DFT results

PET-OMAD-S (machine-learned potential) predicts that tetragonal Cu₂HgI₄ has an incompressibility of 18 GPa.
DFT (PBEsol) predicts that SnGe₃ in #156 (uniaxial strain ∥ [0001]: -2.4%) has a strain-induced change in total energy of 5.642 meV atom⁻¹ and a tension-positive uniaxial stress of -2.882 GPa.
DFT (PBEsol) predicts that SrHfNi₄Si₄ in #12 has a near-Fermi-level density of states (DOS, window half-width ≈ 0.2 eV) of 0.632 states/eV per atom.
DFT (PBE) predicts that ZrCoP in #216 (remark: without LO-TO splitting) has a top zone-centre optical mode of 289 cm-1.
DFT (PBEsol) gives half-Heusler TaFeSb in #216 (biaxially strained by -0.5% in the (001) plane) a theoretical Eg of 0.84 eV. Experimentally, unstrained TaFeSb (F-43m) has a band gap of 0.53 eV (room-temperature FTIR reflectance).
DFT (PBEsol) predicts that Ni₂GeSi in #11 has a V/N of 12.4 Å³ per atom.
DFT (LDA) predicts that Mg₂GeSiN₄ in #7 ([100]–[010] shear strain: +1.5%) has an orientationally averaged effective hole mass (harmonic average) of 1.633 m_e, a strain-induced change in total energy of 0.595 meV atom⁻¹ and a tangential stress of 1.146 GPa.
EAM (force field) gives WMo₂Al in #40 (uniaxial strain ∥ [001]: +2.4%) a V/N of 16.6 Å³ per atom.